* NiO [Fm-3m]: r2SCANh calculated E_g^dir 4.38 eV, density 6.88 g/cm^3 [measured: density 6.8 g/cm³ (NaCl type, pycnometry); NiO (R-3m): band gap 4.0 eV (powder, O K-edge x-ray emission and absorption)]
* Si2O3F2 [Fdd2]: DD-r2SCANH offset of the lowest direct gap above the band gap computed with DD-r²SCANH 0.00 eV
* FrTlSn₂Po₆ [P1]: r2SCAN magnetic moment 0.00 μB/atom
* CsKPd [Pnma]: PBE calculated E_g^dir 0.85 eV
* Rb6K3Rh2O9 [P-1]: r2SCAN magnetic moment 0.00 μB/atom
* Mg2AsI [R-3m]: r2SCAN magnetic moment 0.00 μB/atom
* Li₂Y₃Al₉ [Immm]: PBE calculated bandgap 0.00 eV
* Lu2Mn3Fe [R-3m]: r2SCAN max. atomic moment 3.60 μB, net magnetization 0.00 T, absolute value of the spin polarization at E_F 0.0 %, ferromagnetic stabilization energy relative to the lowest competing magnetic order -145 meV per magnetic atom
* Rb2NiFeO4 [P2221]: r2SCAN+U max. atomic moment 3.64 μB, net magnetization 0.00 T, ferromagnetic stabilization energy relative to the lowest competing magnetic order -298 meV per magnetic atom
* K2S [Fm-3m]: HSEsol magnetic moment 0.00 μB/atom
* Rb2HgCoF6 [Fm-3m]: r2SCAN+U atomic volume 16.1 Å³/atom
* CsYSe₂ [P6₃/mmc]: PBE magnetic moment 0.00 μB/atom
* Li3V2O5 [P1]: r2SCAN+U atomic volume 8.6 Å³/atom
* Pd₈P [P-62m]: PBEsol magnetic moment 0.00 μB/atom
* MnFe₂GeO₆ [R3]: r2SCAN+U density 5.49 g/cm^3, formation energy ΔE_cp relative to the most competing phases 47 meV atom⁻¹
* CsSbSe2 [P21/c], gap: HSE06, wavelength: 589, thickness: 500: an independent-particle absorption spectrum (r2SCAN+rVV10, shifted to HSE06's gap) calculated absorption onset relative to the band gap 0.30 eV, spread in the absorption edge across light polarizations 0.22 eV, α at λ = 589 nm 0.00 per μm, theoretical maximum solar cell efficiency for a film 500 nm thick 15.2 %, real refractive index (589 nm) 3.06, Δn at 589 nm 0.824
* Nd₃Mg₁₃ [R3m]: PBE density 3.00 g/cm^3, formation energy ΔE_cp relative to the most competing phases 53 meV atom⁻¹, DOS(E_F) 0.81 per eV per atom
* MnTa2O6 [P-31m]: PBE E_f -2.48 eV/atom
* ThICl₃ [I2₁2₁2₁]: r2SCAN+rVV10 atomic volume 32.4 Å³/atom
* AgScS₂ [R-3m]: r2SCAN E_f -1.40 eV/atom
* KCrOsO₆ [Imma]: r2SCAN+rVV10 E_f -1.60 eV/atom
* Nd₂CoNiGa₂ [Pmc2₁]: PBE bulk elastic modulus 82 GPa
* Tl₃InCl₆ [P2₁/c]: r2SCAN+rVV10 magnetic moment 0.00 μB/atom
* CsF3 [R-3m]: r2SCAN+rVV10 bulk elastic modulus 26 GPa